Computed values

[LDA] h-BN, under an applied pressure of 3 GPa: volume = 8.1 Å³/atom; vs expt.: BN (P63/mmc) at ambient pressure: volume = 9.04 Å³/atom (diffraction)
[HSE03] HgZnSeTe (space group R3m): calculated smallest direct gap = 0.335 eV
[PET-MAD-S 1.6 (machine-learned potential)] rhombohedral Ga4Al3As7 (space group R3m, No. 160): elastic Debye temperature = 343.9 K
[PBEsol] trigonal HfTiTa2Nb2C6 (space group P3m1, No. 156), +2.4% [0001] uniaxial strain, lateral dimensions fixed: mean distance to the nearest neighbour = 2.231 Å, shortest distance from Nb to its first shell of neighbours = 2.240 Å, longest distance from Nb to its first shell of neighbours = 2.251 Å
[PBE] Sr3Bi2O8 (space group R-3m): calculated smallest direct gap = 1.228 eV
[PET-MAD-S 1.6 (machine-learned potential)] tetragonal ordered Cd0.5Zn0.5Cl2 (space group I-4, No. 82), (100) plane strained biaxially by -1.5%: volume = 28.1 Å³/atom
[LDA] tetragonal KSn2Cl5 (space group I4/mcm, No. 140), under an applied pressure of 4 GPa: mean electron mass = 0.39 m_e
[PBEsol] In (space group C2/m): density = 7.430 g/cm³, mean distance to the nearest neighbour = 3.041 Å, lattice constant a = 3.270 Å, lattice constant b = 5.440 Å, lattice constant c = 3.041 Å, β of the conventional cell = 108.4 °; vs expt.: In (A6, I4/mmm): density = 7.31 g/cm³ (298 K)
[PBEsol] B2 ZnLa (remark: without LO-TO splitting): top optical phonon = 122 cm-1
[PBE] hexagonal CsMgCl3 (space group P63/mmc, No. 194), (0001) plane strained biaxially by -3%: lattice constant a = 7.211 Å, lattice constant c = 6.293 Å, density = 3.088 g/cm³, mean distance to the nearest neighbour = 2.733 Å, shortest distance from Cl to its first shell of neighbours = 2.514 Å, longest distance from Cl to its first shell of neighbours = 2.514 Å; vs expt.: unstrained CsMgCl3 (P63/mmc): a = 7.269, c = 6.187 Å; unstrained CsMgCl3 (hexagonal, CsNiCl3 type, P63/mmc): density = 3.09 g/cm³ (single crystal, X-ray density)
[PBE+D3(BJ)] MgCd2PAs (space group P3m1), +3.6% uniaxial strain along [11-20]: energy relative to the unstrained cell = 4.827 meV/atom, uniaxial stress, positive in tension = 1.850 GPa
[PBEsol+D3] CaCdCl4 (space group C2/m): lowest optical phonon at the zone centre (negative if imaginary) = 51.55 cm⁻¹
[r²SCAN] Ba2SrTi3O9 (space group P-3m1): calculated band gap = 2.19 eV
[PBEsol] CaPb2 (space group P63/mmc): density of states within about 0.2 eV of the Fermi level = 0.431 states/eV per atom
[r²SCAN] orthorhombic TaV2CN2 (space group Amm2, No. 38), (001) plane strained biaxially by -0.8%: lattice constant a = 2.706 Å, lattice constant b = 8.481 Å, lattice constant c = 4.940 Å, density = 9.457 g/cm³, mean distance to the nearest neighbour = 2.110 Å, shortest distance from Ta to its first shell of neighbours = 2.158 Å
[rSCAN] trigonal In2AlSb3 (space group P3m1, No. 156): calculated band gap = 0.50 eV